At the BEEF-vdW level, hexagonal ScZrCu2Ga2 in P-6m2 shows an average volume per atom of 17.0 A^3/atom.

At the LDA level, trigonal Hf2ZrS3Se3 in P3m1 shows an average volume per atom of 22.0 A^3/atom.

According to rVV10, orthorhombic SbO2At in Cmcm (+1% biaxial strain in the (001) plane) has an average volume per atom of 22.0 A^3/atom.

At the r²SCAN level, tetragonal SrAu2O2 in I4_1/amd shows an average volume per atom of 17.5 A^3/atom.

According to r²SCAN, orthorhombic AlRhNiZn in Imm2 has an average volume per atom of 12.5 A^3/atom.

At the BEEF-vdW level, HfS in I41md (-2% biaxial strain in the (001) plane) shows an average volume per atom of 16.8 A^3/atom.

According to SevenNet-0 (machine-learned potential), tetragonal Bi2Se2Te in I4/mmm (remark: doubtful: it relaxed to a cell whose proportions differ from the given one's by over 8%) has an average volume per atom of 29.7 A^3/atom. Measurements on Bi2Se2Te (R-3m) find a volume of 29.43 Å³/atom (diffraction).

According to r²SCAN, tetragonal MgCu2GeTe4 in I-42m has an average volume per atom of 28.4 A^3/atom.

At the r2SCAN+D3(BJ) level, tetragonal LaCu2BiO2Se2 in P4mm shows an average volume per atom of 17.4 A^3/atom.

At the LDA level, MgS in P42/mnm shows an average volume per atom of 22.9 A^3/atom. In the lab, MgS (Fm-3m) shows a volume of 17.61 Å³/atom (diffraction).

At the PET-MAD-S 1.6 (machine-learned potential) level, orthorhombic Au2NaAg5 in Cmmm shows an average volume per atom of 17.8 A^3/atom.

At the r²SCAN level, orthorhombic CsRbCaClI3 in Imm2 shows an average volume per atom of 45.2 A^3/atom.

At the HSE06 level, rhombohedral Hf3Si4C7 in R3m shows an average volume per atom of 12.6 A^3/atom.

According to PBEsol, rhombohedral Ru2Cu in R32 has an average volume per atom of 12.8 A^3/atom.

According to r2SCAN+rVV10, cubic Ba2CaSeO6 in Fm-3m has an average volume per atom of 13.6 A^3/atom.

According to PBEsol, CaBiN in Pmmn has an average volume per atom of 21.1 A^3/atom.

At the LDA level, hexagonal Ta3Mo3Ge2Si in P-62m shows an average volume per atom of 15.2 A^3/atom.

According to rMS-RPBEl, orthorhombic Al2BP3 in Imm2 has an average volume per atom of 17.6 A^3/atom.

At the HSE06 level, BaPdAlSi2 in I4mm shows an average volume per atom of 20.6 A^3/atom.

At the HSE06 level, orthorhombic scandium tantalate in Pnc2 shows an average volume per atom of 11.6 A^3/atom.

According to HSE06, monoclinic Cs5F4Br in C2/m has an average volume per atom of 33.2 A^3/atom.

At the rVV10 level, rhombohedral chromium hexafluoride in R-3 shows an average volume per atom of 12.7 A^3/atom.

According to WC, rhombohedral BaPdAgZn in R3m has an average volume per atom of 24.0 A^3/atom.

At the HISS level, Ag4Au4Ge in I4/mmm shows an average volume per atom of 17.5 A^3/atom.